{"compound": "LaBiSe", "space_group": "I4/mmm, no. 139", "method": "r²SCAN", "E_f [eV per atom]": -1.64}
{"compound": "PtB2S4", "space_group": "I4/m, no. 87", "method": "r²SCAN", "E_f [eV per atom]": -0.48}
{"compound": "Ba(BH4)2", "space_group": "Fm-3m, no. 225", "method": "r²SCAN", "E_f [eV per atom]": -0.45}
{"compound": "CaAuAs", "space_group": "F-43m", "method": "r2SCAN+rVV10", "E_f [eV per atom]": -0.80}
{"compound": "NdTiO2N", "space_group": "P21/c, no. 14", "system": "no spin", "method": "r²SCAN", "E_f [eV per atom]": -2.88}
{"compound": "HgZn3O4", "space_group": "C2/c, no. 15", "method": "r2SCAN+rVV10", "E_f [eV per atom]": -1.32}
{"compound": "HoCuAl2", "space_group": "R-3m, no. 166", "method": "r²SCAN", "E_f [eV per atom]": -0.50}
{"compound": "CsCl-type SrCd", "method": "r²SCAN", "E_f [eV per atom]": -0.34}
{"compound": "Ca2Ir2Ge", "space_group": "Immm", "method": "r²SCAN", "E_f [eV per atom]": -0.64}
{"compound": "TaBr2F", "space_group": "C2/m, no. 12", "method": "rev-vdW-DF2", "E_f [eV per atom]": -1.47}
{"compound": "Ca2Al3Si", "space_group": "R-3m", "method": "r²SCAN", "E_f [eV per atom]": -0.37}
{"compound": "LiCoO2", "space_group": "P-3m1", "observed": "LiCoO2 (R-3m): formation enthalpy -678.1 kJ/mol (powder, 298 K, high-temperature oxide melt drop solution calorimetry)", "method": "r2SCAN+U", "E_f [eV per atom]": -1.65}
{"compound": "CsMnI3", "space_group": "P63/mmc", "method": "r2SCAN+U", "E_f [eV per atom]": -1.26}
{"compound": "LaRu3B2", "space_group": "P6/mmm, no. 191", "method": "r²SCAN", "E_f [eV per atom]": -0.44}
{"compound": "TlPb6S7", "space_group": "R-3, no. 148", "method": "r²SCAN", "E_f [eV per atom]": -0.60}
{"compound": "La3Ge2Br2Cl", "space_group": "C2/m", "system": "no spin", "method": "r2SCAN+rVV10", "E_f [eV per atom]": -1.73}
{"compound": "La2IrI", "space_group": "R-3m, no. 166", "method": "DFT-LDA", "E_f [eV per atom]": -1.05}
{"compound": "Nb6HgIn", "space_group": "Pm-3, no. 200", "method": "r²SCAN", "E_f [eV per atom]": 0.03}
{"compound": "lutetium oxybromide", "space_group": "P4/nmm, no. 129", "method": "optB86b-vdW", "E_f [eV per atom]": -2.97}
{"compound": "ScI3", "space_group": "P63/mmc", "observed": "ScI3 (R-3): formation enthalpy -531.7 kJ/mol (298 K)", "method": "r2SCAN+D4", "E_f [eV per atom]": -1.32}
{"compound": "Ni3Sb", "space_group": "P63/mmc, no. 194", "observed": "Ni3Sb (δ, Pmmn): formation enthalpy -75.3 kJ/mol", "method": "r²SCAN", "E_f [eV per atom]": -0.08}
{"compound": "ScBeB", "space_group": "P63/mmc", "method": "r²SCAN", "E_f [eV per atom]": -0.40}
{"compound": "Pd2BiSb", "space_group": "P-6m2, no. 187", "method": "r²SCAN", "E_f [eV per atom]": -0.19}
{"compound": "Ac2Rh3Zn", "space_group": "R-3m", "method": "GGA-PBE", "E_f [eV per atom]": -0.56}